When BaB2SiS6 [P1, no. 1] is calculated with r2SCAN meta-GGA, the calculated band gap is 3.15 eV.

When In3S2 [R-3m] is calculated with GGA-PBEsol, the calculated band gap is 0.00 eV.

When GeSn2 [P3m1, no. 156] (+3% [0001] uniaxial strain) is calculated with GGA-PBEsol, the calculated band gap is 0.00 eV.

We ran HISS on ordered Ta0.5Nb0.5As2 [P1, no. 1] and found that its calculated band gap is 0.00 eV.

We ran HSE06+D3(BJ) on ZrSSe [P3m1, no. 156] (ε_biax = +2% in the (0001) plane) and found that its calculated band gap is 1.47 eV. Measurements on unstrained ZrSSe (alloy, P-3m1) find a band gap of 1.32 eV (optical absorption).

When HgPbS2 [P-4m2, no. 115] (P = 1.5 GPa) is calculated with PBE0+SOC, the calculated band gap is 1.74 eV.

When rock-salt YN [Fm-3m] (+3% uniaxial strain along [001], other dimensions held) is calculated with QSGW, the calculated band gap is 1.40 eV. As measured, unstrained YN (Fm-3m) has a band gap of 1.5 eV.

We ran RS-DDH on AlB2N3 [I-4m2] (+1% biaxial strain in the (001) plane, other dimensions held) and found that its calculated band gap is 5.03 eV.